compound; symmetry; theory; result; measured
chalcopyrite ZnGeP2; I-42d; vdW-DF2; "cell parameter a 5.643 angstrom; unit-cell parameter c 11.132 angstrom"; a = 5.463, c = 10.74 Å (chalcopyrite, 298 K)
Cu1 Nb2 Se12 Tl3; P2₁/c, no. 14; DFT-r2SCAN; "cell parameter a 9.738 angstrom; b 13.574 angstrom; unit-cell parameter c 17.126 angstrom; lattice parameter β 118.13 deg"; -
Rh2VSn; I4/mmm; B3LYP; "cell parameter a 4.246 angstrom; unit-cell parameter c 7.057 angstrom"; a = 4.062, c = 7.291 Å (diffraction)
pyrite-type NiSe₂; Pa-3, no. 205; DFT-r2SCAN; cell parameter a 6.030 angstrom; a = 5.95 Å (pyrite type)